Within PET-OMAD-S (machine-learned potential), rock-salt CsCl (Fm-3m) is found to have a volume of 40.9 Å³ per atom. Experimentally, it has a volume of 43.24 Å³/atom (diffraction).

Within DFT-LDA, Li2AuGa (F-43m) is found to have a volume of 14.1 Å³ per atom. Experiment gives it a volume of 14.81 Å³/atom (diffraction).

Within DFT (PBEsol), LiNbO2 (P63/mmc) (at 16 GPa) is found to have a volume of 8.6 Å³ per atom. Measurements on LiNbO2 (P63/mmc) at ambient pressure find a volume of 9.66 Å³/atom (diffraction).

LaCu2 (P6/mmm) was studied in MACE-MPA-0 (machine-learned potential), where its volume equals 21.1 Å³ per atom. In experiments on it, the volume is 20.81 Å³/atom (diffraction).

zinc-blende CdSe (F-43m) (at 2 GPa) was studied in LDA+SOC, where its volume equals 26.5 Å³ per atom. In experiments on CdSe (P63mc) at ambient pressure, the volume is 28.05 Å³/atom (diffraction).

ordered In0.5Al0.5N (R3m) was studied in DFT-LDA, where its volume equals 12.7 Å³ per atom.

Within GFN1-xTB (tight binding), SiSn (P-6m2) (-0.8% biaxial strain in the (0001) plane) is found to have a volume of 27.1 Å³ per atom.

Within vdW-DF2, B1 ZrN (+0.5% [110] uniaxial strain) is found to have a volume of 13.0 Å³ per atom. In experiments on unstrained ZrN (Fm-3m), the volume is 11.99 Å³/atom (diffraction).

ZnSiN2 (R-3m) (+1.5% [1-100] uniaxial strain) was studied in DFT (PBEsol), where its volume equals 8.6 Å³ per atom.

TaWN (P3m1) was studied in AM05, where its volume equals 12.6 Å³ per atom.

cubic Laves phase CaPd2 was studied in DFT (PBEsol), where its volume equals 18.3 Å³ per atom.

Within r2SCAN meta-GGA, TiP-type ZrAs is found to have a volume of 20.5 Å³ per atom. In experiments on it, the volume is 20.16 Å³/atom (diffraction).